We ran PBE on ordered YSc₀.₅Al₀.₅N₂ (space group Cm) and found that its static k value is 15.4. We ran PBEsol on CsMgF₃ (space group Pm3̄m) and found that its static k value is 7.2. We ran PBEsol on cubic CsCdCl₃ (space group Pm3̄m) and found that its static k value is 11.9. When Zn₂PI (space group P3m1) is calculated with PBEsol (remark: doubtful), the static k value is 11.3. We ran PBEsol on rock salt RbF and found that its static k value is 6.9. Experimentally, it has a static permittivity of 6.5 (table mostly at 300 K). We ran PBEsol on CdMg2ZnS2Se2 (space group Cmm2) and found that its static k value is 8.4. We ran PBEsol on MgZnHF3 (space group Cmcm) and found that its static k value is 9.1. When B₂PN (space group Cm) is calculated with LDA (remark: doubtful), the static k value is 9.5. We ran PBEsol on BaLi₂GeSe₄ (space group I4̄2m) (remark: doubtful) and found that its static k value is 10.0. When ordered Cd₀.₂₅Mg₀.₂₅Zn₀.₅O (space group Pm) is calculated with PBEsol (remark: doubtful), the static k value is 9.8. When HfTiO4 (space group I41/a) is calculated with PBE, the static k value is 29.2. Experimentally, HfTiO4 (alloy, Pbcn) has a static permittivity of 33 (293 K, dielectric measurement at 1 kHz). When LiF is calculated with r2SCAN, the static k value is 8.3. In experiments on LiF (Fm-3m), the static permittivity is 8.9 (table mostly at 300 K). When MgZn4S2O3 (space group Cm) is calculated with r2SCAN, the static k value is 9.1. We ran PBEsol on rock salt LiCl and found that its static k value is 11.4. In experiments on LiCl (Fm-3m), the static permittivity is 11.05 (298 K, at 2 MHz). We ran PBEsol on InGa₂Al₃As₂P₄ (space group Cm) (remark: doubtful) and found that its static k value is 12.2. When scheelite ZrGeO₄ is calculated with PBEsol, the static k value is 18.7. When NaAg₂CuI₄ (space group P4̄2m) is calculated with PBE, the static k value is 6.7. We ran PBEsol on Zr2GeSi3N8 (space group Pm) and found that its static k value is 13.4. We ran PBE on YNbO4 (space group P21) and found that its static k value is 21.7. We ran PBEsol on LuInO₃ (space group R3̄) and found that its static k value is 14.0. When Sb₂SSeTe (space group R3m) is calculated with PBE+D3(BJ) (remark: doubtful), the static k value is 120.5. We ran PBE on ScInAl2N4 (space group R-3m) and found that its static k value is 31.8. When InSbSTe2 (space group R3m) is calculated with PBE+D3(BJ) (remark: doubtful), the static k value is 105.5. When sphalerite (ZnS) is calculated with PBE+U+D3(BJ), the static k value is 8.7. Experiment gives ZnS (F-43m) a static permittivity of 8.3 (sphalerite, mineral).